First-principles data

Calculations on AsGa2N (space group No. 115) with DFT (PBEsol) yield a unit-cell parameter a of 3.598 Å and a length of lattice vector c of 5.069 Å.
Measurements on YCrO4 (I41/a) find a = 5, c = 11.259 Å (synchrotron powder XRD). Calculations on YCrO4 (space group I41/a) with DFT (PBE) yield a unit-cell parameter a of 5.039 Å and a length of lattice vector c of 11.33 Å.
Calculations on a (10-10) slab of MgTe (with a thickness of about 12 Å) with DFT (PBE) yield a unit-cell parameter a of 4.607 Å, a lattice parameter b of 7.499 Å, an average distance from each atom to its closest neighbor of 2.762 Å and a z_max − z_min of the atomic positions of 9.808 Å.
Calculations on a (110) slab of AlCo (with a thickness of about 8 Å) with DFT (PBE) yield a unit-cell parameter a of 2.851 Å, a lattice parameter b of 4.032 Å, an average distance from each atom to its closest neighbor of 2.437 Å and a z_max − z_min of the atomic positions of 6.237 Å.
With DFT (PBEsol), we obtain for Ti-site Mg in AlC2TaTi2 (space group No. 194) (doped with 25% magnesium) a unit-cell parameter a of 3.101 Å, a length of lattice vector c of 18.92 Å, an avg. dopant–NN distance (3 neighbors) of 2.206 Å and a change in cell volume per atom of 2.895 %.
Calculations on C2HfZr (space group No. 123) with DFT (r2SCAN) yield a unit-cell parameter a of 3.305 Å and a length of lattice vector c of 4.674 Å.
Calculations on SiSnTe (space group No. 129) with rVV10 yield a unit-cell parameter a of 3.802 Å, a length of lattice vector c of 11.05 Å, a density of 5.708 g/cm³, an average distance from each atom to its closest neighbor of 2.962 Å and an average layer-to-layer distance of 11.05 Å.
With DFT (r2SCAN), we obtain for Pb-site Bi in PbS2Sn (space group No. 123) (site fraction 1/8) a unit-cell parameter a of 4.169 Å, a length of lattice vector c of 5.895 Å, an avg. dopant–NN distance (6 neighbors) of 2.879 Å and a change in cell volume per atom of -0.299 %.
With DFT (PBE), we obtain for Ni substituting for Li (3-fold site) in Li2HfWO6 (space group R3) (1 in 8) a unit-cell parameter a of 5.212 Å, a length of lattice vector c of 13.99 Å, an avg. dopant–NN distance (3 neighbors) of 2.076 Å and a change in cell volume per atom of 0.532 %.
With DFT (r2SCAN), we obtain for Mo2Si8TaTi (space group No. 21) a unit-cell parameter a of 8.351 Å, a lattice parameter b of 8.539 Å and a length of lattice vector c of 4.668 Å.
Calculations on As3PTa2 (space group No. 8) with DFT (PBEsol) yield a unit-cell parameter a of 9.204 Å, a lattice parameter b of 3.332 Å, a length of lattice vector c of 7.697 Å, a density of 9.958 g/cm³, an average distance from each atom to its closest neighbor of 2.565 Å and a conventional unit cell angle β of 119.2 deg.
Calculations on Hf-site Sn (site 2 of 2) in Hf2Se3Te3Zr (space group No. 156) (site fraction 1/8) with PBE+D3(BJ) yield a unit-cell parameter a of 3.830 Å, a length of lattice vector c of 19.13 Å, an avg. dopant–NN distance (6 neighbors) of 2.848 Å and a change in cell volume per atom of 1.720 %.